First-principles data

Within GFN1-xTB (tight binding), 1T-platinum disulphide (remark: doubtful: it relaxed to a cell whose proportions differ from the given one's by over 8%) is found to have a volume of 16.2 Å³ per atom. Measurements on it find a volume of 18.26 Å³/atom (diffraction).
Within DFT-PBEsol, tetragonal Zr2PdH2 in No. 139 is found to have a volume of 12.5 Å³ per atom.
rhombohedral CsRb2Au3Bi2 in No. 166 was studied in DFT-PBEsol, where its volume equals 33.6 Å³ per atom.
Within optB88-vdW, Ti3Ge in Cmcm is found to have a volume of 16.1 Å³ per atom.
Within DFT-HSE06, tetragonal LuMn2Si2 in No. 139 (remark: doubtful) is found to have a volume of 17.4 Å³ per atom.
MgAg2GeSSe3 in Cm was studied in BLYP, where its volume equals 27.3 Å³ per atom.
tetragonal MgAgCu2 in No. 123 was studied in TM, where its volume equals 14.2 Å³ per atom.
Within PET-OMAD-S (machine-learned potential), tetragonal TaNbCu3Al3 in No. 99 (-3% (001) biaxial strain) is found to have a volume of 14.0 Å³ per atom.
hexagonal Mg4PtCuGe2 in No. 187 was studied in r²SCAN+SOC, where its volume equals 17.5 Å³ per atom.
hexagonal Pt3InSb in No. 187 was studied in DFT-PBEsol, where its volume equals 18.9 Å³ per atom.
tetragonal BeGaAlTe4 in No. 82 (+0.8% (001) biaxial strain) was studied in DFT-r2SCAN, where its volume equals 29.3 Å³ per atom.
rhombohedral scandium sesquitelluride in No. 148 was studied in PET-OMAD-S (machine-learned potential), where its volume equals 28.9 Å³ per atom. In experiments on Sc2Te3 (Fddd), the volume is 29.41 Å³/atom (298 K, diffraction).